With DFT-PBE, we obtain for AsSc (Fm-3m, no. 225) (on the lattice of ScP) a DOS at the Fermi level of 0.130 states/eV per atom, a Voigt–Reuss–Hill shear modulus of 64.14 GPa, a modulus of elasticity (Hill average) of 163.9 GPa, a second-order elastic constant C11 of 284.7 GPa, a second-order elastic constant C12 of 41.84 GPa and a second-order elastic constant C44 of 40.61 GPa.
Calculations on Ce2O6Zr (Immm, no. 71) with DFT-PBE (remark: doubtful) yield an average electron effective mass of 5.23 m0.
With MEAM (force field), we obtain for FeNi (P4/mmm, no. 123) a cell volume per atom of 11 Å³/atom.
With PBE+D3(BJ), we obtain for HfSe4Sn (P-3m1, no. 164) a D_calc of 6.782 g/cc, a mean distance to the closest neighbouring atom of 2.695 Å, a unit-cell parameter a of 3.773 Å, a c-axis lattice parameter of 12.18 Å and a Se-site bond length averaged over the 3 nearest neighbours of 2.695 Å.
With DFT-PBEsol, we obtain for Al2Cu (P-3m1, no. 164) (-2% biaxial strain in the (0001) plane) a unit-cell parameter a of 2.775 Å, a c-axis lattice parameter of 6.257 Å, a D_calc of 4.675 g/cc, a mean distance to the closest neighbouring atom of 2.547 Å, a smallest first-neighbour distance of aluminum of 2.547 Å and a maximum distance from Al to its first-shell neighbors of 2.801 Å. Experimentally, unstrained Al2Cu (I4/mcm) has a density of 4.35 g/cm³.
Calculations on BN (P-6m2, no. 187) with DFT (LDA) yield an E − E(P63/mmc) of -2.18 meV/atom.
With PET-OMat-S (machine-learned potential), we obtain for AlBLa3 (Pm-3m, no. 221) (remark: without LO-TO splitting) a highest-frequency Γ mode without LO–TO splitting of 178 cm^-1.
With DFT-PBE, we obtain for LuN2 (Fm-3m, no. 225) a N(E) within ~0.2 eV of E_F of 1.245 states/eV per atom and a ⟨v_F⟩ of 3.536 10⁵ m/s.
Calculations on zabuyelite (CLi2O3) (C2/c, no. 15) (-0.75% biaxial strain in the (100) plane) with PET-OMat-S (machine-learned potential) yield a cell volume per atom of 10 Å³/atom. Experiment gives unstrained CLi2O3 (C2/c) a volume of 9.88 Å³/atom (diffraction).
With HSE06@PBE, we obtain for Al2HfO6Pb (P4/mmm, no. 123) a calculated band-gap energy of 3.4 eV.
With DFT-PBE, we obtain for ordered Mg0.6Cd0.4O (Immm, no. 71) (on the lattice of Mg3Zn2O5) a calculated minimum direct band gap of 2.540 eV.
With HSE06@PBE, we obtain for GeO6Si2 (C2, no. 5) (+1.5% biaxial strain in the (001) plane) a calculated minimum direct band gap of 6.614 eV.
Calculations on AuCu I (-1% biaxial strain in the (001) plane) with EAM (force field) yield a lowest optical phonon frequency at Γ (imaginary shown as negative) of 144.7 cm^-1.
Calculations on AuCuSn2 (P-3m1, no. 164) (-1.6% biaxial strain in the (0001) plane) with DFT (LDA) yield a cell volume per atom of 19 Å³/atom.
With DFT-PBE, we obtain for NbWO4 (Cmmm) (+1.6% biaxial strain in the (001) plane, other dimensions held) a calculated band-gap energy of 0.0 eV.
Calculations on AsLiMn (P4/nmm, no. 129) with DFT (LDA) yield a N(E) within ~0.4 eV of E_F of 0.345 states/eV per atom and a maximum spin magnetic moment on a single atom of 3.206 μB. In experiments on AsLiMn (P4/nmm), the ordered moment is 3.72 μB (for Mn, at 1.6 K, by neutron diffraction, on a powder).
With DFT-PBE, we obtain for Mg2O6SiTi (R3, no. 146) a calculated minimum direct band gap of 3.437 eV.
With DFT-PBEsol, we obtain for Ag2O7P2Pb (P-1, no. 2) (-3% uniaxial strain along [100]) a calculated minimum direct band gap of 2.043 eV.
With DFT (LDA), we obtain for a two-dimensional crystal of ordered GeS0.5Se0.5 (+2.4% biaxial strain in its plane) (remark: doubtful) an ionisation energy of 5.2 eV.
Calculations on ordered In0.5Al0.5Sb (Cm, no. 8) (+2% uniaxial strain along [001], other dimensions held) with DFT-PBEsol yield an average electron effective mass of 0.03 m0.
With DFT-PBE, we obtain for C2SiTi (Ima2, no. 46) a calculated band-gap energy of 1.2 eV.
With DFT-PBE, we obtain for O5TiW (Amm2, no. 38) (+3% uniaxial strain along [001]) a cell volume per atom of 13 Å³/atom.
With DFT-PBEsol, we obtain for CuKNa2O2 (I4mm, no. 107) (remark: without LO-TO splitting) a highest-frequency Γ mode without LO–TO splitting of 625 cm^-1.
Calculations on ordered In0.75Ga0.25P (Amm2, no. 38) with DFT-PBEsol yield a cell volume per atom of 24 Å³/atom.